GdGaO₃ (#12) / r2SCAN (remark: doubtful) / hole mass (harmonic mean over directions): 1.702 m_e
HfMoSi (#189), on the lattice of TaMoSi / AM05 / density of states within about 0.2 eV of the Fermi level: 0.889 states/eV per atom
hexagonal close-packed Li / PET-OMAD-S (machine-learned potential) / lowest optical phonon at the zone centre (negative if imaginary): 126.2 cm⁻¹
K₂AuCuS₂ (#12) / PBEsol / shear modulus (Hill average): 7.42 GPa / Young's modulus (Hill average): 19.72 GPa / Poisson's ratio (Hill average): 0.329 / longitudinal speed of sound in a polycrystal: 2.732 km/s / transverse speed of sound in a polycrystal: 1.379 km/s
SrSiF₆ (#148) / r2SCAN / calculated smallest direct gap: 8.680 eV
In2Ga3As4Sb (R3m) / r2SCAN (remark: without LO-TO splitting) / highest zone-center phonon frequency: 258 cm-1
Mg₆HgO₇ (#166) / PBEsol (remark: without LO-TO splitting) / highest zone-center phonon frequency: 656 cm-1
HfTiPtS6 (P3m1) / HSE12 / calculated band gap: 1.25 eV
Mg6AgZn (I4/mmm) / PET-OMat-S (machine-learned potential) / bulk modulus: 40 GPa
MgCdZn₂O₄ (#65) / N12 / lowest optical phonon at the zone centre (negative if imaginary): -51.43 cm⁻¹ / mean electronic relative permittivity: 4.769 / long-wavelength refractive index (mean over directions): 2.184
Hg₃STeSe (#9) / HSE06 / formation energy: -0.26 eV/atom
LiTaIrAl (#216), +4.5% biaxial strain in the (001) plane / PET-MAD-S 1.6 (machine-learned potential) / energy relative to the unstrained cell: 39.46 meV/atom / mean in-plane stress, positive in tension: 9.481 GPa
Ba₂CdH₆ (#225) / r2SCAN / density: 4.784 g/cm³ / mean distance to the nearest neighbour: 2.191 Å / lattice constant a: 8.173 Å / mean distance from the Cd site to its 6 nearest neighbours: 1.991 Å
In₃Te₄ (#166) / rVV10 / density of states within about 0.2 eV of the Fermi level: 0.278 states/eV per atom
Sr₂Au₂GeSi (#99) / PBEsol / resistivity times mean free path, ρλ (in the basal plane): 12.85 10⁻¹⁶ Ω m² / resistivity times mean free path, ρλ (along c): 51.21 10⁻¹⁶ Ω m² / Poisson's ratio (Hill average): 0.297 / longitudinal speed of sound in a polycrystal: 3.283 km/s / transverse speed of sound in a polycrystal: 1.765 km/s / elastic Debye temperature: 203.7 K
WRh2 (Immm) / LDA+SOC / formation energy: -0.19 eV/atom
Mg₂Zn₂STe₂Se (#6) / r2SCAN / mean distance from Te to its 4 nearest neighbours: 2.700 Å / mean distance from Se to its 4 nearest neighbours: 2.528 Å
ScSb2S4Br (C2/m) / LDA / calculated smallest direct gap: 1.334 eV
CaMg5As4 (P-3m1) / optB88-vdW / bulk modulus: 52 GPa
Mo, +1.5% uniaxial strain along [001] / PBEsol / resistivity times mean free path, ρλ (in the basal plane): 5.900 10⁻¹⁶ Ω m² / resistivity times mean free path, ρλ (along c): 6.033 10⁻¹⁶ Ω m² / energy relative to the unstrained cell: 4.778 meV/atom / uniaxial stress, positive in tension: 6.221 GPa
Ti2Ni (I4/mmm) / rMS-RPBEl / density of states within about 0.2 eV of the Fermi level: 0.746 states/eV per atom / mean Fermi velocity: 3.583 10⁵ m/s
ordered LuTe₀.₅S₀.₅ (#160) / HSE06 (remark: doubtful: the average over energy may be far from the value at the Fermi level itself, and can even change the other way) / density of states within about 0.2 eV of the Fermi level: 0.135 states/eV per atom
Ba₄CaBi₂O₂ (#123) / MACE-MPA-0 (machine-learned potential) / elastic Debye temperature: 177.6 K
Ti₂InN (#166) / r2SCAN / lattice constant a: 3.069 Å / lattice constant c: 21.10 Å / density: 6.498 g/cm³ / mean distance to the nearest neighbour: 2.317 Å; vs experiment: Ti2InN (hexagonal, P63/mmc): density 6.54 g/cm³ (X-ray density)
SrGaTaSe₅ (#15) / LDA (remark: doubtful: it includes the strain energy of another functional's geometry) / formation energy: -0.92 eV/atom
GdGeO (#12), on the lattice of GdSiO / PBEsol / calculated band gap: 0.54 eV
Ge5Si (I-4m2), +1.6% biaxial strain in the (001) plane / GFN1-xTB (tight binding) / volume: 24.3 Å³/atom
Cd₆STe₅ (#21) / PET-OMAD-S (machine-learned potential) / bulk modulus: 42 GPa
Zr2SSe2Te (Cm) / LDA / calculated band gap: 0.00 eV
HfSn₃S₆Se₂ (#12) / HSE06 / calculated smallest direct gap: 1.253 eV
rock salt MgS (#225) / HSE06 / volume: 17.5 Å³/atom; vs experiment: volume 17.61 Å³/atom (diffraction)
orthorhombic RuB₂ / HISS / density of states within about 0.2 eV of the Fermi level: 0.102 states/eV per atom